compound & functional & a [Å] & density [g/cm^3] & average distance from each atom to its closest neighbor [Å] & lab value \\
\hline
Heusler HfNi₂Ga & PBEsol & 5.994 & 11.28 & 2.595 & a = 6.045 Å (diffraction) \\